{"formula": "Li6CuAl", "sg": "P-6m2", "xc": "LDA", "volume [Å³/atom]": 15}
{"formula": "Ta2Mo2Se5Te3", "sg": "P3m1", "xc": "PBE", "net magnetic moment [μB/atom]": 0.0}
{"formula": "GeWO5", "sg": "Amm2", "xc": "LDA", "remark": "doubtful: it includes the strain energy of another functional's geometry", "formation energy [eV/atom]": -2.0}
{"formula": "AuMnAs", "sg": "P4/nmm", "xc": "r²SCAN+rVV10", "remark": "not the ground state; doubtful", "density of states within about 0.2 eV of the Fermi level [states/eV per atom]": 0.338}
{"formula": "Zr2WAlN4", "sg": "Cm", "xc": "rev-vdW-DF2", "remark": "doubtful: the average over energy may be far from the value at the Fermi level itself, and can even change the other way", "density of states within about 0.2 eV of the Fermi level [states/eV per atom]": 0.307}
{"formula": "TaMo", "sg": "Cmmm", "xc": "PBEsol", "density of states within about 0.2 eV of the Fermi level [states/eV per atom]": 0.671, "mean Fermi velocity [10⁵ m/s]": 6.937}
{"formula": "PbCl2 (lead dichloride)", "sg": "P4_2/mnm", "case": "on the lattice of PbBr2", "xc": "PBEsol", "computed band gap [eV]": 3.1, "observed": "unstrained PbCl2 (orthorhombic, Pnma): band gap 4.88 eV (298 K)"}
{"formula": "Sr2AgO6I", "sg": "Fm-3m", "xc": "MACE-MPA-0 (machine-learned potential)", "volume [Å³/atom]": 15}
{"formula": "simple cubic tin", "xc": "MACE-MPA-0 (machine-learned potential)", "highest zone-centre vibration of the computed cell [cm⁻¹]": 102.3}
{"formula": "Ni2AuSn", "sg": "Fm-3m", "xc": "LDA", "elastic constant C44 [GPa]": 76.71, "Poisson's ratio (Hill average)": 0.419}
{"formula": "LiSbCrO4", "sg": "P4322", "xc": "PBE+U", "net magnetic moment [μB/atom]": 0.0}
{"formula": "rhombohedral antimony", "xc": "PET-OMat-S (machine-learned potential)", "energy relative to the Pm-3m structure [meV/atom]": -56.66}
{"formula": "Cs2RbBiF6", "sg": "Fm-3m", "xc": "PBEsol", "volume [Å³/atom]": 24, "observed": "volume 22.96 Å³/atom (diffraction)"}
{"formula": "ZrTaTe4", "sg": "P-3m1", "case": "+1.5% uniaxial strain along [11-20]", "xc": "rev-vdW-DF2", "density of states within about 0.2 eV of the Fermi level [states/eV per atom]": 0.574}
{"formula": "Cd4SSeTe2", "sg": "Pm", "xc": "PBE+D3(BJ)", "formation energy [eV/atom]": -0.5}
{"formula": "BaSr2Ge3O9", "sg": "P4/mmm", "xc": "PET-OMAD-S (machine-learned potential)", "volume [Å³/atom]": 11}